First-principles data

| Crystal | Symmetry | Case | measured | Functional | Result |
|---|---|---|---|---|---|
| Nb2C | P-3m1 | - | - | DFT-PBE | density of states within about 0.4 eV of the Fermi level 0.501 states/eV per atom |
| wurtzite AlP | P63mc | (10-10) surface, 10.1 Å film | bulk AlP (F-43m): smallest direct gap = 3.62 eV (experimental value from Madelung's handbook) | PBE0@PBE | calculated smallest direct gap 3.397 eV |